Simulation summary

Calculations on Cu replacing Ag in orthorhombic Ag1 C1 N1 S1 (Pnnm, no. 58) (1 in every 8 substituted) with DD-r2SCANH yield a theoretical largest gap near EF of 4.581 eV and a theoretical electronic gap between occupied and empty levels of 4.581 eV. When Ag1 C1 N1 S1 (C2/c) is measured, the band gap is 3.4 eV (powder, nanostructure, diffuse reflectance).
With hybrid DFT (HSE06), we obtain for N replacing O in a sheet of chromium(III) oxychloride (CrOCl) (dopant: N, 12.5%) a theoretical largest gap near EF of 1.765 eV, a theoretical electronic gap between occupied and empty levels of 1.506 eV, a net spin magnetic moment per cell of 23 Bohr magnetons and a largest local magnetic moment (spin contribution) of 2.910 Bohr magnetons.
Calculations on Si replacing O in cubic barium zirconate (Pm-3m, no. 221) (dopant: Si, 8.33%) with evGW@r2SCAN (remark: doubtful) yield a theoretical largest gap near EF of 1.892 eV. In experiments on undoped BaZrO3 (cubic perovskite, Pm-3m), the band gap is 5.33 eV.
Calculations on Nb replacing Ge (6-fold site) in titanite-type CaGe2O5 (C2/c, no. 15) (1 in every 8 substituted) with hybrid DFT (HSE06) yield a theoretical largest gap near EF of 3.299 eV, a theoretical electronic gap between occupied and empty levels of 1.490 eV, a net spin magnetic moment per cell of 1 Bohr magnetons and a largest local magnetic moment (spin contribution) of 0.535 Bohr magnetons.
Calculations on Rb2Mn3Se4 (Ibam) with hybrid DFT (HSE06) (remark: not the ground state) yield a theoretical largest gap near EF of 2.306 eV, a theoretical electronic gap between occupied and empty levels of 2.306 eV and a largest local magnetic moment (spin contribution) of 4.564 Bohr magnetons.
With hybrid DFT (HSE06), we obtain for Zn replacing Ga (next to 4 As) in rhombohedral Al4 As5 Ga2 Sb1 (R3, no. 146) (1 in every 8 substituted) a theoretical largest gap near EF of 1.483 eV and a theoretical electronic gap between occupied and empty levels of 0.000 eV.
With PBE0, we obtain for rhombohedral La2 O6 Sr1 Zr1 (R3, no. 146) a theoretical largest gap near EF of 6.446 eV and a theoretical electronic gap between occupied and empty levels of 6.446 eV.
With hybrid DFT (HSE06), we obtain for vanadium replacing Te in rhombohedral Li2 O6 Si1 Te1 (R3, no. 146) (1 in every 7 substituted) a theoretical largest gap near EF of 3.233 eV, a theoretical electronic gap between occupied and empty levels of 0.720 eV, a net spin magnetic moment per cell of 1 Bohr magnetons and a largest local magnetic moment (spin contribution) of 0.269 Bohr magnetons.
With hybrid DFT (HSE06), we obtain for Sb replacing Ge in half-Heusler ZrNiGe (F-43m, no. 216) (1 in every 8 substituted) a theoretical largest gap near EF of 0.726 eV and a theoretical electronic gap between occupied and empty levels of 0.000 eV.
With DFT (r2SCAN), we obtain for S replacing O (site 4 of 6) in triclinic O8 P2 W1 (P-1, no. 2) (1 in every 32 substituted) a theoretical largest gap near EF of 2.154 eV and a theoretical electronic gap between occupied and empty levels of 2.154 eV.
Calculations on orthorhombic Ga1 N8 Sc6 Y1 (Pmm2, no. 25) with HISS yield a theoretical largest gap near EF of 1.779 eV and a theoretical electronic gap between occupied and empty levels of 1.779 eV.
With hybrid DFT (HSE06), we obtain for I substituting for Br in Sr4BiTe2Br (I4/mmm) (1 in 4) a theoretical largest gap near EF of 1.640 eV and a theoretical electronic gap between occupied and empty levels of 1.640 eV.
With HSE06+D3(BJ), we obtain for a neutral interstitial H atom in monoclinic Se10 Sn3 Zr2 (C2/m, no. 12) (30 atoms per supercell) a theoretical largest gap near EF of 0.959 eV and a theoretical electronic gap between occupied and empty levels of 0.000 eV.
Calculations on Fe replacing Ni in layered perovskite Rb2NiF4 (1 in every 4 substituted) with DD-RSH-CAM (remark: doubtful) yield a theoretical largest gap near EF of 6.629 eV.
Calculations on a neutral Sb self-interstitial in orthorhombic Al1 In3 P2 Sb2 (Fmm2, no. 42) (32 atoms per supercell) with hybrid DFT (HSE06) yield a theoretical largest gap near EF of 0.602 eV and a theoretical electronic gap between occupied and empty levels of 0.000 eV.
Calculations on a neutral P-on-As antisite (site 4 of 5) in In3Al4P2As5 (Cm) (42-atom cell) with mTASK yield a theoretical largest gap near EF of 2.614 eV and a theoretical electronic gap between occupied and empty levels of 2.614 eV.